Task: estimate the r2SCAN result for Fe<sub>3</sub>Pd<sub>3</sub>Mn<sub>2</sub> [Pmmm, orthorhombic] (ε<sub>biax</sub> = +0.8% in the (001) plane) (remark: not the ground state).
Answer: cell parameter a 3.537 Å, length of lattice vector b 3.972 Å, c 8.079 Å, density ρ 8.731 g/cm^3, average nearest-neighbor distance 2.659 Å and minimum first-shell coordination distance d<sub>min</sub> of Fe 2.659 Å

Task: estimate the r2SCAN+D3(BJ) result for Hf2VSe4Te2 [C2/m].
Answer: cell parameter a 14.47 Å, length of lattice vector b 3.714 Å, c 8.942 Å, density ρ 7.084 g/cm^3, average nearest-neighbor distance 2.649 Å and β (conventional cell) 107.3 degrees

Task: estimate the HSE06 result for SnB2VO6 [R-3] (-1.6% uniaxial strain along [0001]).
Answer: cell parameter a 4.883 Å, c 15.75 Å, density ρ 4.399 g/cm^3, average nearest-neighbor distance 1.543 Å, minimum first-shell coordination distance d<sub>min</sub> of V 1.922 Å and distance from vanadium to the furthest atom in its first coordination sphere 1.922 Å

Task: estimate the r2SCAN result for monoclinic Ag<sub>2</sub>CO<sub>3</sub>.
Answer: cell parameter a 3.174 Å, length of lattice vector b 9.659 Å, c 4.907 Å, density ρ 6.101 g/cm^3, average nearest-neighbor distance 1.599 Å and β (conventional cell) 93.63 degrees
Measurements on it find a = 4.852, b = 9.549, c = 3.254 Å (295 K, synchrotron X-ray powder diffraction, on the paper's own axes) and a density of 6.077 g/cm³ (monoclinic, 293 K).

Q: What does r2SCAN give for Al2Ga2N3As [P3m1] (-2.4% uniaxial strain along [0001])?
A: The cell parameter a is 3.352 Å, the c is 10.91 Å, the density ρ is 4.856 g/cm^3, the average nearest-neighbor distance is 1.957 Å, the minimum first-shell coordination distance d<sub>min</sub> of As is 2.279 Å and the distance from arsenic to the furthest atom in its first coordination sphere is 2.407 Å.

Q: What does PBEsol give for Na<sub>2</sub>CoF<sub>2</sub>Cl<sub>2</sub> [C2/m, monoclinic] (↑↑ spin arrangement)?
A: The cell parameter a is 11.76 Å, the length of lattice vector b is 3.593 Å, the c is 6.363 Å, the density ρ is 3.038 g/cm^3 and the average nearest-neighbor distance is 2.174 Å.

Task: estimate the PBEsol result for SrAl<sub>2</sub>HfO<sub>6</sub> [P-6m2, hexagonal].
Answer: cell parameter a 3.456 Å, c 12.60 Å, density ρ 5.301 g/cm^3 and average nearest-neighbor distance 2.036 Å

Task: estimate the r2SCAN result for Cd<sub>4</sub>SnSiO<sub>8</sub> [P2/m, monoclinic] (at 3 GPa).
Answer: cell parameter a 5.532 Å, length of lattice vector b 3.057 Å, c 9.685 Å, density ρ 7.348 g/cm^3, average nearest-neighbor distance 2.027 Å and minimum first-shell coordination distance d<sub>min</sub> of Sn 2.052 Å

Q: What does r2SCAN give for Ti<sub>2</sub>CoNiSi<sub>2</sub> [R3m, rhombohedral] (ε<sub>biax</sub> = +1% in the (0001) plane)?
A: The cell parameter a is 3.892 Å, the c is 20.07 Å, the density ρ is 5.101 g/cm^3, the average nearest-neighbor distance is 2.352 Å, the minimum first-shell coordination distance d<sub>min</sub> of Ni is 2.351 Å and the distance from nickel to the furthest atom in its first coordination sphere is 2.400 Å.

Q: What does r2SCAN give for Ta<sub>2</sub>N [P-31m, trigonal] (-1.2% strain applied along the [1-100] axis)?
A: The cell parameter a is 5.247 Å, the c is 4.952 Å, the density ρ is 15.74 g/cm^3, the average nearest-neighbor distance is 2.141 Å, the minimum first-shell coordination distance d<sub>min</sub> of Ta is 2.132 Å and the distance from tantalum to the furthest atom in its first coordination sphere is 2.166 Å.
In experiments on unstrained Ta2N (hexagonal, P63/mmc), the density is 15.86 g/cm³ (theoretical density). In experiments on unstrained Ta2N (trigonal, P-31m), a = 5.255, c = 4.919 Å.

Q: What does PBEsol give for U<sub>2</sub>RuGa<sub>8</sub> [P4/mmm, tetragonal] (+1.6% strain applied along the [001] axis) (remark: not the ground state)?
A: The cell parameter a is 4.223 Å, the c is 11.04 Å, the density ρ is 9.570 g/cm^3, the average nearest-neighbor distance is 2.754 Å, the minimum first-shell coordination distance d<sub>min</sub> of U is 2.940 Å and the distance from uranium to the furthest atom in its first coordination sphere is 3.410 Å.
Experimentally, unstrained U2RuGa8 (P4/mmm) has a = 4.293, c = 11.059 Å (diffraction).

Q: What does r2SCAN give for Sr<sub>2</sub>Au<sub>6</sub>In [Fm-3m, cubic] (at 2 GPa)?
A: The cell parameter a is 9.433 Å, the density ρ is 11.65 g/cm^3, the average nearest-neighbor distance is 2.837 Å, the minimum first-shell coordination distance d<sub>min</sub> of Au is 2.691 Å, the distance from gold to the furthest atom in its first coordination sphere is 2.865 Å and the volume change is -2.575 %.

Q: What does PBEsol give for Fe<sub>4</sub>Co<sub>4</sub>N [I4/mmm, tetragonal]?
A: The cell parameter a is 5.486 Å, the c is 6.208 Å, the density ρ is 8.409 g/cm^3, the average nearest-neighbor distance is 2.001 Å, the minimum first-shell coordination distance d<sub>min</sub> of Co is 1.836 Å and the distance from cobalt to the furthest atom in its first coordination sphere is 3.152 Å.

Task: estimate the HSE06+D3 result for Sr<sub>2</sub>TeI<sub>2</sub> [R-3m, rhombohedral].
Answer: cell parameter a 4.753 Å, c 32.90 Å, density ρ 4.308 g/cm^3 and average nearest-neighbor distance 3.292 Å

Q: What does r2SCAN+D3(BJ) give for C<sub>2</sub>H<sub>3</sub>AgClN [P2<sub>1</sub>/m, monoclinic] (at 0.5 GPa)?
A: The cell parameter a is 3.715 Å, the length of lattice vector b is 6.123 Å, the c is 9.054 Å, the density ρ is 2.993 g/cm^3, the average nearest-neighbor distance is 1.386 Å and the d<sub>avg</sub> (Ag site to first-shell neighbours) is 2.029 Å.

Q: What does r2SCAN+D3(BJ) give for Mo2Re2S5TeSe2 [Pm] (+1% uniaxial strain along [100])?
A: The cell parameter a is 5.643 Å, the length of lattice vector b is 3.210 Å, the c is 12.86 Å, the density ρ is 7.203 g/cm^3, the average nearest-neighbor distance is 2.424 Å and the minimum first-shell coordination distance d<sub>min</sub> of Mo is 2.384 Å.

Task: estimate the PBEsol result for Pb<sub>6</sub>SnS<sub>3</sub>Se<sub>4</sub> [Cm, monoclinic].
Answer: cell parameter a 18.48 Å, length of lattice vector b 4.238 Å, c 10.38 Å, density ρ 7.817 g/cm^3, average nearest-neighbor distance 2.960 Å and β (conventional cell) 112.0 degrees

Task: estimate the HSE06+D3 result for CH<sub>5</sub>NSe<sub>2</sub> [Pc, monoclinic] (at 4 GPa).
Answer: cell parameter a 3.881 Å, length of lattice vector b 5.349 Å, c 10.32 Å, density ρ 2.930 g/cm^3 and average nearest-neighbor distance 1.216 Å

Task: estimate the r2SCAN result for Sc<sub>2</sub>TaNbO<sub>8</sub> [Pnc2, orthorhombic] (ε<sub>biax</sub> = +2.4% in the (001) plane).
Answer: cell parameter a 5.149 Å, length of lattice vector b 4.643 Å, c 11.96 Å, density ρ 5.711 g/cm^3, average nearest-neighbor distance 1.983 Å and minimum first-shell coordination distance d<sub>min</sub> of Nb 1.892 Å

Q: What does PBE+U give for NaLuNi<sub>2</sub>F<sub>8</sub> [I422, tetragonal]?
A: The cell parameter a is 5.331 Å and the c is 10.33 Å.

Task: estimate the r2SCAN+D3(BJ) result for V<sub>2</sub>Pt<sub>2</sub>Se<sub>7</sub>Te [P3m1, trigonal] (spin-paired calculation).
Answer: cell parameter a 3.576 Å, c 23.68 Å, density ρ 7.424 g/cm^3 and average nearest-neighbor distance 2.514 Å

Q: What does HSE06+D3 give for C<sub>14</sub>H<sub>24</sub>Si<sub>2</sub> [C2/m, monoclinic] (at 1 GPa)?
A: The cell parameter a is 13.56 Å, the length of lattice vector b is 10.25 Å, the c is 5.435 Å, the density ρ is 1.144 g/cm^3, the average nearest-neighbor distance is 1.131 Å and the minimum first-shell coordination distance d<sub>min</sub> of C is 1.081 Å.
Measurements on C14H24Si2 (C2/m) find a = 14.083, b = 10.649, c = 5.723 Å (single crystal, 173 K, single-crystal X-ray diffraction, on the paper's own axes).

Task: estimate the r2SCAN result for Sc<sub>6</sub>WO<sub>12</sub> [R-3, rhombohedral] (at 1.5 GPa).
Answer: cell parameter a 9.243 Å, c 8.732 Å, density ρ 4.978 g/cm^3, average nearest-neighbor distance 1.996 Å, minimum first-shell coordination distance d<sub>min</sub> of O 1.924 Å and distance from oxygen to the furthest atom in its first coordination sphere 2.211 Å
In experiments on Sc6WO12 (R-3) at ambient pressure, a = 9.321, c = 8.82 Å (diffraction).

Q: What does r2SCAN give for Ga<sub>4</sub>NP<sub>3</sub> [P3m1, trigonal] (at 6 GPa)?
A: The cell parameter a is 3.626 Å, the c is 11.96 Å, the density ρ is 4.704 g/cm^3, the average nearest-neighbor distance is 2.169 Å, the minimum first-shell coordination distance d<sub>min</sub> of Ga is 1.941 Å and the distance from gallium to the furthest atom in its first coordination sphere is 2.317 Å.